DFT results

r²SCAN run on δ-titanium hydride, no spin finished: volume = 7.1 Å³/atom [lab value: TiH2 (Fm-3m): volume 7.25 Å³/atom (diffraction)]
r²SCANh run on In3VO6 (R-3) finished: theoretical least direct gap = 1.40 eV, density = 6.65 g/cm³, energy above competing phases = 29 meV/atom
r²SCAN run on Sc₅Sb₄S (I4/mmm), (001) facet finished: adsorption energy of whole NH3 in r2SCAN = -0.95 eV
r²SCAN+rVV10, against HSE06's band edges run on sulfuryl fluoride (P4₁2₁2), P substitutional on S finished: defect's donor level, below the conduction-band bottom = 8.09 eV, defect's acceptor level, above the valence-band top = 3.63 eV, defect's deepest level, from the nearer band edge = 3.63 eV, peak of the defect's emission = 3.59 eV, defect's classical barrier to capture = 2.90 eV
r²SCAN run on YCoNi (Imma), (011) facet finished: adsorption energy of H2O by r2SCAN = -0.94 eV, adsorption energy of NH3 by r2SCAN = -0.99 eV, adsorption energy of H2O less that of NH3 by r2SCAN = 0.056 eV
r²SCAN run on Ti₆C₂O (P4₂/mnm) finished: bulk modulus = 196 GPa
r²SCAN run on CeMn₂Si₂ (I4/mmm) (remark: the magnetic order is undecided) finished: largest atomic moment = 3.44 μB, magnetisation = 0.14 T, size of the spin polarisation at Fermi level = 21 %, lead of parallel spins over the best other order = -98 meV per magnetic atom
r²SCAN run on Zr₅Sn₃O (P6₃/mcm), (11-22) facet finished: surface energy = 1.39 J/m2
r²SCAN run on Cu₇Be (P4/mmm), (104) facet finished: work function = 4.92 eV
r²SCAN run on CePd₂Sn₂ (P2₁/m) finished: density = 8.72 g/cm³, energy above competing phases = -9 meV/atom, cohesive energy = 4.54 eV/atom, states at Fermi level = 0.58 per eV per atom
HSEsol run on KAg3Cu4Al8Te16 (I-4) finished: volume = 29.1 Å³/atom
PBEsol run on HfMoGe (Pnma), (101) surface finished: surface energy = 2.33 J/m2